DFT results

MgZn2Se3 in P3m1 | HSE06@PBE | calculated band gap 2.5 eV
NiCoHfSi<sub>2</sub> in No. 22, F222 configuration | SevenNet-0 (machine-learned potential) | volume 14 Å³/atom
MoW<sub>3</sub>Se<sub>6</sub>Te<sub>2</sub> in No. 25, +3.6% [010]/[001] shear strain | PBE+D3(BJ) | mean distance to the nearest neighbour 2.560 Å | shortest distance from W to its first shell of neighbours 2.517 Å | longest distance from W to its first shell of neighbours 2.699 Å
TiSi<sub>2</sub>O<sub>6</sub> in No. 21, under uniaxial strain of -1.6% in the [010] direction | GGA-PBE (remark: without LO-TO splitting) | highest zone-center phonon frequency 1131 cm-1
SiSn in P63/mmc | optB88-vdW | formation energy 0.4 eV/atom
PdTeSe in No. 156 | MACE-MPA-0 (machine-learned potential) (remark: doubtful: it includes the strain energy of another functional's geometry) | formation energy -0.3 eV/atom
GaYN<sub>2</sub> in No. 8 | HSE06@PBE | calculated band gap 2.5 eV
Ge<sub>7</sub>Se<sub>6</sub>Te in No. 12, pressure: 4.5 GPa | r²SCAN | calculated band gap 0.0 eV
TaScBa<sub>2</sub>O<sub>6</sub> in No. 25, under uniaxial strain of -1.5% in the [100] direction | r²SCAN | lattice constant a 4.042 Å | lattice constant b 8.350 Å | lattice constant c 4.151 Å | density 7.070 g/cm³ | mean distance to the nearest neighbour 2.148 Å | shortest distance from Ba to its first shell of neighbours 2.782 Å
ReWV<sub>2</sub>Zr<sub>2</sub> in No. 12, +4.5% [010]/[100] shear strain | r²SCAN | density of states within about 0.2 eV of the Fermi level 0.734 states/eV per atom
AlInAsN in No. 25, ε<sub>biax</sub> = +1.5% in the (001) plane | GGA-PBE | volume 19 Å³/atom
ReTa in No. 129 | optB88-vdW (remark: doubtful: it includes the strain energy of another functional's geometry) | formation energy -0.2 eV/atom
MoZrN<sub>2</sub> in No. 187 | GGA-PBE | lattice constant a 3.004 Å | density 8.090 g/cm³ | mean distance to the nearest neighbour 2.199 Å | shortest distance from N to its first shell of neighbours 2.159 Å | longest distance from N to its first shell of neighbours 2.570 Å
AlTa in No. 123 | GGA-PBEsol | volume 16 Å³/atom
ordered InGa0.5Al0.5O3 in R3, no. 146, strained +1.5% in shear between [11-20] and [1-100] | GGA-PBEsol | calculated smallest direct gap 2.245 eV
Zr<sub>2</sub>Pb<sub>4</sub>Sb<sub>2</sub>O<sub>13</sub> in No. 44, under uniaxial strain of -2.4% in the [100] direction | GGA-PBEsol | energy relative to the unstrained cell 5.373 meV/atom | uniaxial stress, positive in tension -4.811 GPa
cesium auride in No. 221, uniaxial ε_[111] = -2.25%, ε<sub>⊥</sub> = 0 | DFT-LDA | hole mass (harmonic mean over directions) 0.087 m_e | energy relative to the unstrained cell 2.427 meV/atom | uniaxial stress, positive in tension -1.059 GPa
molybdenum ditelluride, 2D form, in-plane strain: +0.5%, biaxial | DFT-LDA (remark: without LO-TO splitting) | highest zone-center phonon frequency 295 cm-1
GaB<sub>2</sub>N<sub>2</sub>P in No. 38 | rVV10 (remark: doubtful) | hole mass (harmonic mean over directions) 0.825 m_e
Bi<sub>3</sub>SbSe<sub>6</sub>, 2D form | PBE0@PBE | electron affinity 4.5 eV
barium tellurite in No. 11 | GGA-PBEsol | volume 18 Å³/atom; vs experimental value: volume = 18.76 Å³/atom (diffraction)
VBa<sub>2</sub>SbO<sub>6</sub> in No. 123 | GGA-PBEsol | elastic constant C13 91.33 GPa | elastic constant C33 271.6 GPa | elastic constant C44 99.88 GPa | largest spin moment on one atom 1.301 μB
antiperovskite InCo<sub>3</sub>N, under uniaxial strain of +1% in the [111] direction | RPBE | density of states within about 0.2 eV of the Fermi level 0.557 states/eV per atom | spin polarisation near the Fermi level -47.25 % | largest spin moment on one atom 1.012 μB | energy relative to the unstrained cell 0.776 meV/atom | uniaxial stress, positive in tension 2.231 GPa
rock-salt tin carbide | GGA-PBE | density of states within about 0.2 eV of the Fermi level 0.494 states/eV per atom | mean Fermi velocity 6.567 10⁵ m/s | shear modulus (Hill average) 86.11 GPa | Young's modulus (Hill average) 207.8 GPa | elastic constant C11 212.5 GPa | elastic constant C12 70.77 GPa
SnSi<sub>2</sub>Ge<sub>3</sub> in No. 156, under uniaxial strain of +2% in the [0001] direction | SevenNet-l3i5 (machine-learned potential) | volume 24 Å³/atom
Pr4RuFe3Si4 in P-4m2 | GGA-PBE | formation energy -0.6 eV/atom
B<sub>3</sub>SbP<sub>2</sub> in No. 9 | GGA-PBE | calculated smallest direct gap 1.300 eV
Sn<sub>2</sub>CuAu in No. 156 | GGA-PBEsol | volume 20 Å³/atom
YGa3 in Pm-3m, on the lattice of ScGa3 | DFT-LDA | lowest optical phonon at the zone centre (negative if imaginary) 130.5 cm⁻¹
GaCsF<sub>4</sub> in No. 119 | r²SCAN | bulk modulus 19 GPa
SiGe5N8 in Pm, +0.75% uniaxial strain along [001] | r2SCAN+D3(BJ)-ATM | volume 12 Å³/atom
willemite-II Si3N4 in I-43d | AM05 | calculated smallest direct gap 4.132 eV; vs experimental value: Si3N4 (c (cubic), Fd-3m): band gap = 4.8 eV